HgI2 (I41/amd): theory against experiment

Lattice constant a
- calculated, HSE06+D3: 8.931 Å
- lab: 8.786 Å (200 K, diffraction)
- lab: 8.776 Å (diffraction)

Volume
- calculated, rVV10: 40.97 Å³/atom
- calculated, r²SCAN+D3(BJ): 41.04 Å³/atom
- calculated, r²SCAN+rVV10: 40.23 Å³/atom
- calculated, HSE06+D3: 42.12 Å³/atom
- calculated, PET-MAD-S 1.6+D3(BJ) (machine-learned potential): 40.21 Å³/atom
- lab: 39.68 Å³/atom (diffraction)
- lab: 39.67 Å³/atom (200 K, diffraction)

Lattice constant c
- calculated, HSE06+D3: 25.35 Å
- lab: 24.732 Å (diffraction)
- lab: 24.667 Å (200 K, diffraction)